- Ti3S3Se2Te (space group R3), on the lattice of Hf3S3Se2Te: rVV10 (remark: without LO-TO splitting) highest Γ-point phonon frequency 287 1/cm
- ZnZr₃ (space group I4/mmm, no. 139): vdW-DF-C09 average volume per atom 20 A^3/atom
- CsKPdC2 (space group P3m1): vdW-DF-C09 direction-averaged hole mass mh (harmonic mean) 0.634 m_0, VRH shear modulus G 13.88 GPa, VRH Young's modulus 37.39 GPa, second-order elastic constant C11 39.23 GPa, second-order elastic constant C12 25.58 GPa
- Au (space group Fm3̄m, no. 225), under biaxial strain of -3% in the (111) plane: r2SCAN a-axis lattice constant 4.105 Å, crystallographic density Dx 18.98 g/cm^3, average nearest-neighbor distance 2.828 Å, minimum first-shell distance around Au 2.828 Å, maximum first-shell bond length around gold 2.975 Å, strain perpendicular to the (111) plane 4.489 %; vs expt.: unstrained Au (cubic, Fm-3m): a = 4.07 Å; unstrained Au (fc cubic, Fm-3m): density 19.3 g/cm³ (293 K)
- AlAgF₆ (space group R3̄, no. 148): SOGGA11 E_f -2.0 eV per atom
- Ga₅InP₃Sb₃ (space group P3m1, no. 156), under biaxial strain of -2% in the (112̄0) plane: r2SCAN frequency of the lowest Γ-point optical mode (negative values denote imaginary frequencies) 25.69 1/cm
- Pb₃Se₂Te (space group Imm2, no. 44), fixed Hg₃Se₂Te cell: PET-MAD-S 1.6 (machine-learned potential) (remark: without LO-TO splitting) highest Γ-point phonon frequency 165 1/cm
- TaZrCo₄Si₄ (space group Cmmm, no. 65): PET-MAD-S 1.6 (machine-learned potential) average volume per atom 13 A^3/atom
- BaCaAg4S4 (space group C2/m): SCAN (remark: doubtful: it includes the strain energy of another functional's geometry) E_f -1.0 eV per atom
- Sb₂Te₃ (space group Fdd2, no. 43): PBEsol (remark: doubtful: it relaxed to a cell whose proportions differ from the given one's by over 8%) average volume per atom 32 A^3/atom; vs expt.: Sb2Te3 (R-3m): volume 31.97 Å³/atom (302 K, diffraction)
- Mo₂BGe (space group P6₃/mmc, no. 194): HSE06 (remark: doubtful: it includes the strain energy of another functional's geometry) E_f -0.3 eV per atom
- CdPb₃STe₃ (space group R3m, no. 160): PBEsol electron effective mass m* 0.15 m_0